First-principles data

Calculations on Ga2Al3N4As (R3m) with PBEsol (remark: doubtful: it includes the strain energy of another functional's geometry) yield a formation enthalpy of -0.82 eV per atom.
Calculations on FeTaS4 (Cmmm) with PBE yield an atomic volume of 18.3 Å³ per atom.
Calculations on Al5Ni (C2/m) with EAM (force field) yield a Voigt–Reuss–Hill shear modulus of 42.44 GPa, a VRH Young's modulus of 111.5 GPa, a νH of 0.313, a polycrystalline longitudinal sound velocity of 6.554 km/s, a transverse acoustic velocity vT in polycrystalline form of 3.418 km/s and an elastic Debye temperature θD of 464.2 K.
With PBEsol, we obtain for cubic CaF2 an εs of 7.8. Measurements on CaF2 (Fm-3m) find a static permittivity of 6.8 (at 100 kHz).
Calculations on BaO6PbSnTi (Aem2) with PBE yield a density ρ of 6.614 g/cm³, a nearest-neighbor distance averaged over all atoms of 2.063 Å, a lattice constant a of 7.831 Å, a b of 7.838 Å and a cell parameter along the c axis of 9.932 Å.
With PBE, we obtain for GeO2 (P3121) (at a pressure of 6 GPa) a ΔH relative to P6222 of -221.3 meV per atom.
With PET-OMat-S (machine-learned potential), we obtain for Hg3S2Se3TeZn3 (P31m) an elastic modulus C44 of 17.10 GPa, a νH of 0.321, a polycrystalline longitudinal sound velocity of 3.418 km/s, a transverse acoustic velocity vT in polycrystalline form of 1.755 km/s and an elastic Debye temperature θD of 195.7 K.
With PBEsol, we obtain for CaCu5 (P6/mmm) (+0.5% biaxial strain parallel to (0001)) an atomic volume of 14.6 Å³ per atom.
Calculations on Sn3Ge6Si (R3m) (+1% biaxial strain in the (0001) plane, other dimensions held) with MACE-MPA-0 (machine-learned potential) yield a strain energy per atom of 2.206 meV per atom and a direction-averaged in-plane stress σip (positive for tension) of 1.294 GPa.
With revPBE, we obtain for isoferroplatinum (FePt3) (remark: not the ground state) a formation enthalpy of -0.23 eV per atom. In the lab, it shows a formation enthalpy of -0.2145 eV/atom (high-temperature direct synthesis calorimetry).
With SevenNet-0 (machine-learned potential), we obtain for C8Si7Ta (R3m) a K0 of 205 GPa.
Calculations on Pb4Nb2O9 (P-3m1) with PBE0@PBE yield a calculated direct band gap of 4.512 eV.
Calculations on Al3AsGa3N5 (Cm) with PW91+SOC yield a density of states within about 0.4 eV of the Fermi energy of 0.046 states/eV per atom.
With SevenNet-0 (machine-learned potential), we obtain for ordered PtGe0.125Si0.875 (Pm) (-2.4% biaxial strain parallel to (001)) an atomic volume of 15.6 Å³ per atom.
Calculations on ZnSn3O4 (I4mm) with PBE+U+D3(BJ)-ATM (remark: without LO-TO splitting) yield a highest-frequency Γ mode without LO–TO splitting of 553 cm^-1.
With PBEsol, we obtain for GeN8Si2Sn3 (Pm) (+2.4% biaxial strain parallel to (001)) a CBM effective mass of 0.22 m_e.